Computed values

crystal	space group	case	functional	remark	result	observed
tetragonal BaFCl	P4/nmm	-	GW (G0W0@PBE)	-	calculated band gap 7.9 eV	-
monoclinic Nb$_3$AsP$_2$	C2	-	PET-OMAD-S (machine-learned potential)	without LO-TO splitting	highest zone-center phonon 380 cm⁻¹	-
rutile NbO2	P42/mnm	at 12 GPa	DFT (PBEsol)	-	density of states within about 0.2 eV of the Fermi level 0.464 states/eV per atom	-
GaAlBi2	P-4m2	-1% uniaxial strain along [001]	DFT (PBE)	-	energy relative to the unstrained cell 0.389 meV/atom; uniaxial stress, positive in tension -0.365 GPa	-
trigonal Al$_2$AsBi	P3m1	with the lattice vectors of Al$_2$AsSb	PW91	-	calculated band gap 0.0 eV	-
B4N3As	P3m1	-	PET-OMAD-S (machine-learned potential)	-	formation energy -0.5 eV per atom	-
trigonal Nb$_2$ZrC$_3$	P$\bar{3}$m1	-	PET-MAD-S 1.6 (machine-learned potential)	-	formation energy -0.8 eV per atom	-
Ta5Nb	P2/m	-	DFT (PBEsol)	-	density of states at the Fermi level 1.262 states/eV per atom; shear modulus (Hill average) 62.91 GPa; Young's modulus (Hill average) 171.1 GPa	-
rhombohedral ordered CdSe$_{0.5}$Te$_{0.5}$	R3m	-	SevenNet-l3i5 (machine-learned potential)	-	bulk modulus 37 GPa	-
rhombohedral BiSbSTe$_2$	R3m	-	DFT-LDA	-	hole mass (harmonic mean over directions) 0.195 m_e; shear modulus (Hill average) 31.13 GPa; Young's modulus (Hill average) 78.81 GPa; elastic constant C11 99.37 GPa; elastic constant C12 30.90 GPa	-
Pd4S5F3	Imm2	-	r2SCAN meta-GGA	-	density of states within about 0.4 eV of the Fermi level 0.478 states/eV per atom	-
YMn3Nb3Ge6	P6mm	-	MACE-MPA-0 (machine-learned potential)	-	elastic constant C44 82.55 GPa; Poisson's ratio (Hill average) 0.254; longitudinal speed of sound in a polycrystal 5.690 km/s; transverse speed of sound in a polycrystal 3.270 km/s; elastic Debye temperature 418.2 K	-
LiO$_4$Cl	-	two-dimensional structure	DFT-LDA	-	calculated band gap 6.1 eV	-
SnO2	P3221	-	rSCAN	doubtful: it includes the strain energy of another functional's geometry	formation energy -1.5 eV per atom	SnO2 (tetragonal, P42/mnm): formation enthalpy -580.7 kJ/mol (298 K)
hexagonal zinc telluride	P6$_3$mc	+2% (0001) biaxial strain, out-of-plane dimension fixed	HSE06@PBE	-	calculated smallest direct gap 1.931 eV	unstrained ZnTe (sphalerite, F-43m): band gap 2.25 eV (at Γ)
orthorhombic ordered Zr$_{0.5}$Ti$_{0.5}$O$_2$	Cmmm	-	HSE06 hybrid DFT	-	calculated band gap 3.6 eV	Zr0.5Ti0.5O2 (alloy, Pbcn): band gap 3.65 eV (diffuse reflectance at room temperature)
rhombohedral TaNbCSi	R3m	-	DFT (PBEsol)	doubtful: it includes the strain energy of another functional's geometry	formation energy -0.5 eV per atom	-
rhombohedral ordered ZnSe$_{0.5}$Te$_{0.5}$	R3m	-	HSE06@PBE	-	calculated band gap 1.2 eV	ZnSe0.5Te0.5 (alloy, F-43m): band gap 2.3 eV
orthorhombic InAlAsP	Pmm2	under biaxial strain of -1% in the (001) plane	PET-MAD-S 1.6 (machine-learned potential)	-	energy relative to the unstrained cell 1.557 meV/atom; mean in-plane stress, positive in tension -1.006 GPa	-
orthorhombic HgCdSeTe	Amm2	-	PET-OMat-S (machine-learned potential)	-	bulk modulus 40 GPa	-
rhombohedral ordered Hg$_{0.5}$Zn$_{0.5}$Se	R3m	under biaxial strain of +2% in the (0001) plane	PET-OMat-S (machine-learned potential)	-	lowest optical phonon at the zone centre (negative if imaginary) 32.73 cm⁻¹	-
CrVTe4	P2/m	+3.6% shear strain between [010] and [001]	rev-vdW-DF2	-	mean distance to the nearest neighbour 2.682 Å; shortest distance from V to its first shell of neighbours 2.695 Å; longest distance from V to its first shell of neighbours 2.719 Å	-
SrAl2TiO6	R32	-	DFT-LDA	doubtful: it includes the strain energy of another functional's geometry	formation energy -3.4 eV per atom	-
orthorhombic calcium iridate	Cmcm	under 12 GPa	DFT (PBE)	doubtful	density of states within about 0.2 eV of the Fermi level 0.587 states/eV per atom; largest spin moment on one atom 0.276 μB	-